First-principles data

Formula & Symmetry & System & expt. & Functional & Remark & Result \\
\hline
GeS & R3m & (11-20) surface, 3.8 Å film & GeS (orthorhombic layered, Pnma): ionisation energy = 5.74 eV (XPS) & RPBE & - & ionization potential 4.85 eV \\
(10$\bar{1}$0)-oriented HfTi$_{2}$N$_{3}$ surface & P$\bar{3}$m1 & 10.6 Å film & - & BLYP & - & work function 3.34 eV \\
ordered In$_{0.5}$Ga$_{0.5}$S & P$\bar{3}$m1 & 2D sheet, 1 layer & - & SevenNet-0 (machine-learned potential) & doubtful: it includes the strain energy of another functional's geometry & energy of formation -0.57 eV per atom \\
HfO2 & Pbca & (001) surface, 5.0 Å film & - & MS2 & doubtful: it includes the strain energy of another functional's geometry & surface energy 1.70 J/m² \\
Janus SnSSe & - & 2D sheet, 4 layers & - & DFT (r2SCAN) & - & mean electron mass 0.36 electron masses \\
tungsten phosphide (WP) & P$\bar{6}$m2 & (11$\bar{2}$0) slab, 11.3 Å film & - & DFT-PBEsol & - & density of states within about 0.2 eV of the Fermi level 0.558 states/eV per atom \\
(010)-oriented Ga$_{2}$AlPAs$_{2}$ surface & Imm2 & 6.0 Å film & - & DFT-PBEsol & - & ionization potential 5.23 eV \\
Zn$_{3}$SeTe$_{2}$ & F222 & - & - & DFT-PBE & doubtful & static permittivity 12.0 \\
TiSn3S8 & R-3m & Bi substituting for Sn, 1 in 6 & - & DFT (r2SCAN) & - & lattice constant a 7.472 Å; lattice constant c 17.57 Å; mean distance from the doped site to its 6 nearest neighbours 2.712 Å; change in volume per atom 2.178 % \\
PtPd$_{2}$ & P$\bar{3}$m1 & Pt-site Ga, 1 in 9 & - & MACE-MPA-0 (machine-learned potential) & - & substitution energy -1.70 eV \\
(10$\bar{1}$0)-oriented wurtzite cadmium telluride surface & P6$_{3}$mc & 3.9 Å film & - & DFT-PBEsol & doubtful: it includes the strain energy of another functional's geometry & surface energy 0.22 J/m² \\
AlN & - & sheet & - & PET-OMAD-S (machine-learned potential) & - & mean in-plane Young's modulus of the sheet 104.9 N/m \\
(001)-oriented Mn$_{2}$Fe$_{3}$ surface & C2/m & 8.8 Å film & - & DFT-PBEsol & - & surface energy 3.07 J/m² \\
BaPbZr2O6 & P4/mmm & - & - & DFT (LDA) & - & volume 14.0 Å³ per atom \\
Na$_{2}$Li$_{2}$InVO$_{6}$ & Cm & - & - & PET-OMAD-S+D3(BJ) (machine-learned potential) & - & bulk modulus 43 GPa \\
(110)-oriented MnNi$_{2}$ surface & I4/mmm & 5.6 Å film & - & DFT-PBE & - & work function 4.52 eV \\
ordered W$_{0.6}$Mo$_{0.4}$ & Fmmm & W-site Nb (next to 2 Mo and 6 W), 16.7% Nb & - & DFT-PBEsol & - & density of states within about 0.4 eV of the Fermi level 0.520 states/eV per atom \\
NaScZn4N4 & P2/m & neutral Zn vacancy (4-fold site), 30-atom cell & - & DFT-PBEsol & - & mean outward shift of the defect site's first shell of neighbours 0.147 Å; largest shift of a host atom 0.317 Å \\
parascandolaite (potassium magnesium fluoride) & - & Mg-site Cu, 25% Cu & - & DFT-PBE & - & net spin moment of the cell 1 μB; largest spin moment on one atom 0.762 μB \\
AuInSn & I4mm & (110) surface, 11.6 Å film & - & DFT-PBE & - & work function 4.22 eV \\
scandium oxide (Sc$_{2}$O$_{3}$) & R$\bar{3}$ & - & Sc2O3 (Ia-3): formation enthalpy = -455.4 kcal/mol (298 K) & PW91 & doubtful: it includes the strain energy of another functional's geometry & energy of formation -3.53 eV per atom \\
hexagonal niobium disilicide & - & - & - & DFT (LDA) & - & density of states within about 0.2 eV of the Fermi level 0.380 states/eV per atom \\
PbSiC2 & P3m1 & Ge substituting for Si (site 3 of 3), 1 in 12 & - & hybrid DFT (HSE06) & - & theoretical widest gap near the Fermi level 0.668 eV; theoretical gap between filled and empty levels 0.668 eV \\
NiCuAl & Imm2 & neutral Al antisite on the Cu site, 27-atom cell & - & DFT (r2SCAN) & - & density of states within about 0.4 eV of the Fermi level 0.411 states/eV per atom \\